{"formula": "orthorhombic Al5NbTi2", "sg": "Pmm2, No. 25", "case": "ε_biax = -3% in the (100) plane", "xc": "DFT-PBE", "a-axis lattice constant [Å]": 4.016, "lattice parameter b [Å]": 3.918, "c [Å]": 7.942, "crystallographic density D_x [g cm⁻³]": 4.300, "mean nearest-neighbour (NN) spacing [Å]": 2.731, "minimum distance from Al to its nearest neighbors [Å]": 2.694}
{"formula": "orthorhombic NbIr2TiO8", "sg": "Imm2, No. 44", "xc": "DFT-PBEsol", "V/N [Å3/atom]": 10.9}
{"formula": "Cs2CoSiO4", "sg": "Cmc21", "case": "spins ferromagnetic", "xc": "DFT-PBEsol", "enthalpy of formation [eV/atom]": -1.95}
{"formula": "zinc-blende AlP", "sg": "F-43m", "case": "+1.2% uniaxial strain along [110]", "xc": "DFT-r2SCAN", "directionally averaged hole effective mass (harmonic mean) [mₑ]": 0.363, "ΔE vs. the undeformed cell [meV atom⁻¹]": 1.233, "uniaxial stress (+ tensile, − compressive) [GPa]": 1.596}
{"formula": "orthorhombic Zr2LaNaO6", "sg": "Imm2, No. 44", "case": "(001) plane strained biaxially by +3.6%, remaining dimensions unchanged", "xc": "DFT (LDA)", "theoretical band gap E_g [eV]": 3.50}
{"formula": "cubic perovskite YAlO3", "sg": "Pm-3m", "xc": "DFT-PBEsol", "effective mass of electrons [mₑ]": 0.46}
{"formula": "orthorhombic Ti2CaSrO6", "sg": "Cmcm, No. 63", "xc": "DFT-PBEsol", "V/N [Å3/atom]": 11.4}
{"formula": "monoclinic Co2PtPdO4", "sg": "C2/m, No. 12", "xc": "PET-OMat-S (machine-learned potential)", "remark": "without LO-TO splitting", "top zone-centre optical mode [cm-1]": 695}
{"formula": "monoclinic ordered Hf0.5Zr0.5O2", "sg": "Pc, No. 7", "case": "ε_biax = +2% in the (010) plane", "xc": "DFT-PBEsol", "directionally averaged hole effective mass (harmonic mean) [mₑ]": 1.808, "ΔE vs. the undeformed cell [meV atom⁻¹]": 11.47, "half-trace of the in-plane stress tensor (compression negative) [GPa]": 8.600}
{"formula": "vacancy-ordered double perovskite PtCs2I6", "case": "ε_biax = +2.4% in the (001) plane", "xc": "HSE06@PBE", "theoretical band gap E_g [eV]": 1.27, "measured": "unstrained PtCs2I6 (Fm-3m): optical gap 1.3 eV (powder, UV-vis-NIR with integrating sphere)"}
{"formula": "cinnabar-type HgSe", "xc": "PBE+D3(BJ)", "crystallographic density D_x [g cm⁻³]": 8.959, "mean nearest-neighbour (NN) spacing [Å]": 2.552, "a-axis lattice constant [Å]": 4.286, "c [Å]": 9.770, "Se-site bond length averaged over the 2 nearest neighbours [Å]": 2.552, "measured": "HgSe (sphalerite, F-43m): density 8.25 g/cm³"}
{"formula": "rhombohedral Nb2Ti5C3N4", "sg": "R3m, No. 160", "case": "at p = 16 GPa", "xc": "DFT-PBE", "V/N [Å3/atom]": 9.7}
{"formula": "In6Al2P7As", "sg": "P3m1", "case": "on the lattice of Ga6Al2P7As", "xc": "DFT (LDA)", "effective mass of electrons [mₑ]": 0.35}
{"formula": "trigonal Zn2YbSb2", "sg": "P-3m1, No. 164", "case": "in the YbMg2Sb2 lattice", "xc": "DFT-PBEsol", "C33 [GPa]": 50.65, "C44 [GPa]": 13.65, "Poisson's ratio (Hill)": 0.239, "polycrystalline longitudinal elastic wave velocity v_l [km s⁻¹]": 2.831, "isotropic aggregate V_S [km s⁻¹]": 1.659, "elastic Debye temperature θ_D [K]": 181.5, "measured": "unstrained Zn2YbSb2 (trigonal CaAl2Si2 type, P-3m1): Debye temperature 204 K (calorimetric, specific heat)"}
{"formula": "cubic BaCl2", "sg": "Fm-3m, No. 225", "case": "in the SrCl2 lattice", "xc": "DFT-PBEsol", "mean nearest-neighbour (NN) spacing [Å]": 2.995, "Ba-site bond length averaged over the 8 nearest neighbours [Å]": 2.995}
{"formula": "BaSrZn2O2S2", "sg": "Amm2", "xc": "r²SCAN+rVV10", "directionally averaged hole effective mass (harmonic mean) [mₑ]": 0.699}
{"formula": "tetragonal InLiO2", "case": "ε_biax = +1.2% in the (001) plane", "xc": "HSE06@PBE", "theoretical band gap E_g [eV]": 3.32, "measured": "unstrained InLiO2 (tetragonal, I41/amd): band gap 4.0 eV (powder, UV-vis diffuse reflectance)"}
{"formula": "Rb2PbCdI6", "sg": "P4/mmm", "xc": "DFT-PBEsol", "V/N [Å3/atom]": 44.8}
{"formula": "orthorhombic Fe2SiO4", "sg": "Fmm2, No. 42", "case": "strained +4.5% in shear between [010] and [100]", "xc": "DFT (LDA)", "net magnetic moment μ [μ_B/atom]": 0.00}
{"formula": "orthorhombic TiRuHfN3", "sg": "Imm2, No. 44", "xc": "SevenNet-0 (machine-learned potential)", "G_VRH [GPa]": 53.99, "Hill-averaged Young's modulus [GPa]": 150.3, "Poisson's ratio (Hill)": 0.392, "polycrystalline longitudinal elastic wave velocity v_l [km s⁻¹]": 5.700, "isotropic aggregate V_S [km s⁻¹]": 2.402, "elastic Debye temperature θ_D [K]": 364.4}
{"formula": "Li2TaNbO6", "sg": "R-3", "case": "+0.75% uniaxial strain along [1-100]", "xc": "DFT-PBE", "a-axis lattice constant [Å]": 5.239, "c [Å]": 13.82, "crystallographic density D_x [g cm⁻³]": 5.845, "mean nearest-neighbour (NN) spacing [Å]": 1.999, "minimum distance from O to its nearest neighbors [Å]": 1.993, "distance from oxygen to the furthest atom in its first coordination sphere [Å]": 2.024}
{"formula": "hexagonal PtMnGe", "sg": "P63/mmc, No. 194", "case": "collinear AFM, moments changing sign from one (0001) plane to the next", "xc": "DFT-PBE", "density of states within about 0.4 eV of the Fermi energy [states/eV per atom]": 0.664, "largest local magnetic moment (spin contribution) [μB]": 3.645, "energy relative to the FM-initialized state [meV per Mn atom]": 56.38}
{"formula": "CoH", "sg": "Fm-3m", "xc": "WC", "density of states within about 0.2 eV of the Fermi energy [states/eV per atom]": 0.638, "⟨v_F⟩ [10⁵ m/s]": 3.473, "spin polarisation in the vicinity of the Fermi level [%]": -56.12, "largest local magnetic moment (spin contribution) [μB]": 1.223, "measured": "ordered moment 1.3 μB (powder, for Co)"}
{"formula": "tetragonal In4P2AsSb", "sg": "P-4m2, No. 115", "case": "ε_biax = +0.75% in the (001) plane", "xc": "PW91", "theoretical band gap E_g [eV]": 0.00}
{"formula": "NaCl-type BiLu", "case": "uniaxial strain ∥ [111]: +0.8%", "xc": "WC", "density of states within about 0.2 eV of the Fermi energy [states/eV per atom]": 0.151, "⟨v_F⟩ [10⁵ m/s]": 7.786, "ΔE vs. the undeformed cell [meV atom⁻¹]": 0.370, "uniaxial stress (+ tensile, − compressive) [GPa]": 0.510}
{"formula": "MnP-type NiSi", "sg": "Pnma", "case": "+2% biaxial strain in the (001) plane", "xc": "DFT-PBE", "a-axis lattice constant [Å]": 5.295, "lattice parameter b [Å]": 3.425, "c [Å]": 5.510, "crystallographic density D_x [g cm⁻³]": 5.768, "mean nearest-neighbour (NN) spacing [Å]": 2.304, "minimum distance from Si to its nearest neighbors [Å]": 2.304, "measured": "NiSi (Pnma): a = 5.182, b = 3.334, c = 5.619 Å (powder X-ray diffraction, on the paper's own axes); unstrained NiSi (orthorhombic, Pnma): density 5.92 g/cm³ (theoretical density)"}
{"formula": "trigonal ordered MoS0.5Se1.5", "sg": "P3m1, No. 156", "xc": "rSCAN", "remark": "doubtful: it includes the strain energy of another functional's geometry", "enthalpy of formation [eV/atom]": -0.80}
{"formula": "monoclinic Ti2ZrHfSi4", "sg": "Pm, No. 6", "case": "uniaxial strain ∥ [010]: -1.5%", "xc": "DFT-PBEsol", "ΔE vs. the undeformed cell [meV atom⁻¹]": 2.496, "uniaxial stress (+ tensile, − compressive) [GPa]": -3.057}
{"formula": "rhombohedral NbCrCN", "sg": "R3m, No. 160", "xc": "PET-OMat-S (machine-learned potential)", "enthalpy of formation [eV/atom]": -0.44}
{"formula": "tetragonal CrMn2Sr5O10", "sg": "I4/mmm, No. 139", "xc": "PBE+U", "enthalpy of formation [eV/atom]": -2.58}
{"formula": "orthorhombic MoZrP2", "sg": "Imm2, No. 44", "case": "uniaxial strain ∥ [001]: +1%", "xc": "optB88-vdW", "V/N [Å3/atom]": 16.8}
{"formula": "tetragonal Hf2CaBaO6", "sg": "P4/mmm, No. 123", "xc": "SCAN", "remark": "doubtful", "directionally averaged hole effective mass (harmonic mean) [mₑ]": 1.317}